{"compound": "Li2Ca2PAs", "space_group": "P-6m2, #187", "method": "LDA", "K_0 [GPa]": 55}
{"compound": "ordered Ga0.25Al0.75N", "space_group": "Amm2, #38", "method": "HLE17", "calculated min. direct gap [eV]": 3.868, "experimental value": "Ga0.25Al0.75N (alloy, wurtzite, P63mc): band gap = 5.25 eV (film, 300 K, deep-UV photoluminescence)"}
{"compound": "Mg5Ti3", "space_group": "I4/mmm, #139", "method": "vdW-DF2", "calculated band gap [eV]": 0.0}
{"compound": "Hf2TaMoS4Se4", "space_group": "C2/m, #12", "method": "rVV10", "remark": "not the ground state", "lowest optical phonon frequency at Γ (imaginary shown as negative) [1/cm]": -63.31}
{"compound": "Ba2AgN", "space_group": "R3m, #160", "method": "PBEsol", "remark": "without LO-TO splitting", "highest optical phonon frequency at Γ [1/cm]": 341}
{"compound": "K2Ca2BiAs", "space_group": "P4mm, #99", "system": "ε_biax = -0.75% in the (001) plane", "method": "DD-r²SCANH", "calculated min. direct gap [eV]": 2.253}
{"compound": "NiAu2AgIn", "space_group": "P3m1, #156", "method": "r2SCAN", "volume per atom [Å3/atom]": 18}
{"compound": "In2SeI4", "space_group": "I4/mmm, #139", "method": "r2SCAN", "volume per atom [Å3/atom]": 42}
{"compound": "Ag2ZnF4", "space_group": "I-4", "method": "HISS+SOC", "average electron effective mass [m_e]": 0.62}
{"compound": "Cd3ZnSeTe3", "space_group": "R3m, #160", "method": "r2SCAN", "remark": "without LO-TO splitting", "highest optical phonon frequency at Γ [1/cm]": 212}
{"compound": "NbGaF6", "space_group": "P312, #149", "system": "under biaxial strain of +1.6% in the (0001) plane, other dimensions fixed", "method": "HSE03", "calculated band gap [eV]": 4.0}
{"compound": "TaRhCo", "space_group": "P63/mmc, #194", "system": "ε_biax = +1.5% in the (0001) plane", "method": "r2SCAN", "out-of-plane strain normal to (0001) [%]": -0.947}
{"compound": "Ga2SeTe2", "space_group": "Imm2", "system": "at 8 GPa", "method": "HISS", "calculated band gap [eV]": 1.5, "experimental value": "Ga2SeTe2 (defect zincblende, vacancies without long-range order, F-43m) at ambient pressure: band gap = 1.27 eV (optical transmission and reflectance)"}
{"compound": "P2OS2", "space_group": "Cmc21, #36", "method": "HISS", "calculated min. direct gap [eV]": 2.589}
{"compound": "BaAu3", "space_group": "R-3m", "method": "PET-OMat-S (machine-learned potential)", "formation energy [eV atom⁻¹]": -0.6}
{"compound": "CaScCu2Ga2", "space_group": "P-3m1", "method": "MACE-MPA-0 (machine-learned potential)", "single-crystal elastic constant C44 [GPa]": 26.73, "ν_H": 0.235, "longitudinal acoustic velocity (polycrystalline average) [km/s]": 4.429, "isotropic aggregate V_S [km/s]": 2.607, "Debye temperature (elastic) [K]": 322.2}